Compound & Space group & System & Theory & Remark & ΔEf [eV/atom] & experiment \\
\hline
InAlS3 & Cm & - & PBEsol & - & -0.8 & - \\
ordered InTe0.5Se0.5 & P4/mmm, No. 123 & - & r2SCAN & - & -0.4 & - \\
monoclinic BaBiO3 & C2/m, No. 12 & - & LDA & - & -2.1 & - \\
hexagonal MoP & - & - & PET-OMat-S (machine-learned potential) & - & -0.7 & - \\
Sc2Al3InN6 & Cm, No. 8 & - & vdW-DF-cx & - & -1.4 & - \\
In5GaSe6 & - & ultrathin sheet & PBEsol & doubtful: it includes the strain energy of another functional's geometry & -0.5 & - \\
Cd2Zn4Se3Te3 & P3m1, No. 156 & - & PBE+D3(BJ) & doubtful: it includes the strain energy of another functional's geometry & -0.5 & - \\
β-GaSe & - & - & r2SCAN+D4 & doubtful: it includes the strain energy of another functional's geometry & -0.7 & GaSe (P-6m2): formation enthalpy -159 kJ/mol, or -0.824 eV/atom (298 K) \\
PbI2 & P42/mnm, No. 136 & - & MACE-MPA-0 (machine-learned potential) & - & -0.8 & PbI2 (P-3m1): formation enthalpy -175.48 kJ/mol (298 K) \\
CrNbO4 & I-4m2 & - & r2SCAN & - & -2.7 & - \\
rhombohedral BiFeO3 & - & - & r2SCAN & not the ground state; doubtful: it includes the strain energy of another functional's geometry & -1.5 & - \\
ordered Na0.5Li0.5Ta0.5Nb0.5O3 & R3, No. 146 & - & RPBE & - & -2.5 & - \\